First-principles data

Stillinger-Weber (force field) run on Cd1 Hg1 Se8 Zn6 (#156) (remark: without LO-TO splitting) finished: maximum zone-center phonon frequency (no LO-TO splitting) = 331 cm⁻¹
PBEsol+SOC run on Co3 Cr1 Ta2 (#166) finished: electronic DOS in a window of about ±0.4 eV centered on the Fermi energy = 1.272 states/eV per atom
r²SCAN run on V2MnFe (Fm-3m) (remark: doubtful; without LO-TO splitting) finished: maximum zone-center phonon frequency (no LO-TO splitting) = 288 cm⁻¹
SevenNet-l3i5 (machine-learned potential) run on F2 O1 Se2 Sr2 Zn2 (#139) finished: formation energy from the elements = -2.13 eV/atom
PET-OMAD-S (machine-learned potential) run on Ca2Mg3Cu (R-3m) finished: polycrystalline shear modulus in the Voigt-Reuss-Hill approximation = 18.43 GPa, Hill-averaged Young's modulus = 46.88 GPa, stiffness matrix element C11 = 59.42 GPa, stiffness matrix element C12 = 24.38 GPa, stiffness matrix element C13 = 19.51 GPa, stiffness matrix element C33 = 62.13 GPa
GGA-PBEsol run on Mo1 Ta2 W3 (#123) finished: formation energy from the elements = -0.10 eV/atom
r²SCAN run on Zr2Au (I4/mcm) finished: ρλ along the c-axis = 6.480 10⁻¹⁶ Ω m²
GGA-PBEsol run on Ag4 Zn1 (#71) finished: atomic volume = 16.1 Å3/atom
PET-MAD-S 1.6+D3(BJ) (machine-learned potential) run on Ge1 K1 Mg3 P4 Rb1 (#3), +2.4% [001] uniaxial strain, lateral dimensions fixed finished: minimum optical phonon frequency ω_min at the Γ point (imaginary modes negative) = 57.15 cm⁻¹
MS2 run on VCoSi (F-43m), +2.4% biaxial strain in the (001) plane finished: atomic volume = 13.4 Å3/atom [expt.: unstrained VCoSi (Pnma): volume = 12.23 Å³/atom (293 K, diffraction)]
DSH run on Ca2 P2 Sr1 (#164) finished: theoretical minimum direct energy gap = 3.168 eV
HSE06 run on Pb5Se4Te (R-3m), +2% biaxial strain in the (0001) plane, other dimensions held finished: theoretical bandgap = 0.88 eV
GGA-PBEsol run on 2H-VSe2 (#194) finished: magnetization M = 0.28 μB/atom
GGA-PBEsol run on Al1 Ga1 P2 (#12), P = 0.5 GPa (remark: doubtful) finished: static dielectric constant ε0 = 13.1
PBEsol+D3(BJ) run on Ga1 In3 N3 Sb1 (#160) finished: theoretical bandgap = 0.00 eV
GGA-PBEsol run on chalcopyrite-type ZnGeP2, biaxial ε∥ = +1%, (110) plane (remark: without LO-TO splitting) finished: maximum zone-center phonon frequency (no LO-TO splitting) = 379 cm⁻¹ [expt.: unstrained ZnGeP2 (I-42d): highest zone-centre phonon = 399 cm⁻¹ (optical phonon spectroscopy)]